DFT results

DFT-HSE06 run on Sr2PtH4 (I4/mmm), +2% biaxial strain in the (001) plane finished: theoretical electronic band gap = 1.5 eV
DFT-r2SCAN run on orthorhombic InGaAl₂P₄ (Amm2), (001)-plane biaxial strain: -0.5% finished: energy relative to the unstrained structure = 0.466 meV atom⁻¹, average in-plane normal stress (+ tensile, − compressive) = -0.657 GPa
PBEsol+D3 run on trigonal Rb₂SrO₂ (P3̄m1) (remark: doubtful: it relaxed to a cell whose proportions differ from the given one's by over 8%) finished: elastic stiffness coefficient c33 = 24.25 GPa, elastic stiffness coefficient c44 = 9.71 GPa, isotropic Poisson ratio (VRH) = 0.246
AM05 run on trigonal MgZn₃Se₃Te (P3m1) finished: atomic volume = 26 Å³ per atom
DFT-PBEsol run on tetragonal MgAgP (P4/nmm) finished: bulk elastic modulus = 88 GPa
DFT-PBEsol run on orthorhombic ScLu₂TaO₇ (Cmcm) finished: vt (polycrystal) = 3.259 km/s, Debye characteristic temperature from elastic data = 469.9 K
DFT-r2SCAN run on tetragonal MgZrIn₆ (P4/mmm) finished: bulk resistivity at room temperature = 25 μΩ-cm
HISS+SOC run on monoclinic KCP (Cc) (remark: doubtful) finished: directionally averaged hole effective mass (harmonic mean) = 6.110 mₑ
DFT-HSE06 run on tetragonal GaAlN₂ (P4̄m2), (001)-plane biaxial strain: -0.8% finished: theoretical electronic band gap = 4.1 eV
DFT-HSE06 run on PbZn3SSe3 (P3m1) finished: calculated density = 5.468 g/cm3, average nearest-neighbour interatomic distance = 2.490 Å, unit-cell edge length a = 4.027 Å, unit-cell edge length c = 14.54 Å, average distance from the Pb site to its 4 nearest neighbors = 2.938 Å
optB86b-vdW run on tetragonal AuNi₂Si (I4/mcm) finished: E_form = -0.2 eV/atom
DFT-PBEsol run on orthorhombic Y₂Ru₄Ge₂AsP (Amm2) (remark: doubtful: it relaxed to a cell whose proportions differ from the given one's by over 8%) finished: polycrystalline P-wave velocity = 5.741 km/s, vt (polycrystal) = 3.187 km/s, Debye characteristic temperature from elastic data = 413.1 K
DFT-PBEsol run on NaInS2 (P-3m1) (remark: without LO-TO splitting) finished: ω_max(Γ) = 284 cm^-1 [measured: NaInS2 (rhombohedral layered, R-3m): highest zone-centre phonon = 293 cm⁻¹ (film, 300 K, Raman)]
PET-OMAD-S (machine-learned potential) run on hexagonal Nb₂BP (P6₃/mmc) (remark: without LO-TO splitting) finished: ω_max(Γ) = 607 cm^-1
DFT-HSE06 run on tetragonal CdBiO₂I (I4mm) finished: calculated density = 7.609 g/cm3, average nearest-neighbour interatomic distance = 2.478 Å, unit-cell edge length a = 3.962 Å, unit-cell edge length c = 13.36 Å, average distance from the Cd site to its 4 nearest neighbors = 2.290 Å
SevenNet-0 (machine-learned potential) run on tetragonal BaSr₃Sb₂O (I4mm) finished: E_form = -1.6 eV/atom
rVV10 run on orthorhombic SBr (Aea2) (remark: doubtful: it relaxed to a cell whose proportions differ from the given one's by over 8%) finished: atomic volume = 28 Å³ per atom [measured: volume = 30.02 Å³/atom (diffraction)]
DFT-PBEsol run on rock-salt ThN (Fm3̄m) finished: atomic volume = 17 Å³ per atom [measured: volume = 17.07 Å³/atom (diffraction)]
DFT-HSE06 run on TiNi2Pt2 (C2/m) finished: bulk elastic modulus = 229 GPa
DFT-PBEsol run on Zr4RuRh (P4/mmm) finished: density of states N(E) averaged over approximately EF ± 0.4 eV = 0.844 states/eV per atom
DFT-r2SCAN run on monoclinic Cu₂Ga₂Te₃Se (C2) finished: bulk elastic modulus = 58 GPa
DFT-HSE06 run on ZnAs (Pbca), -2.4% uniaxial strain along [010] finished: theoretical direct gap Eg,dir = 1.394 eV
PET-OMat-S (machine-learned potential) run on TiFe3Al2 (P4/mmm) finished: Hill-averaged shear modulus GH = 85.73 GPa, aggregate Young's modulus Y (VRH) = 218.3 GPa, elastic stiffness coefficient c11 = 244.5 GPa, elastic stiffness coefficient c12 = 108.7 GPa, elastic stiffness coefficient c13 = 120.2 GPa, elastic stiffness coefficient c33 = 258.6 GPa
DFT-r2SCAN run on rhombohedral MgCdSeTe (R3m), at a pressure of 2 GPa finished: relative change in volume ΔV/V0 = -4.131 %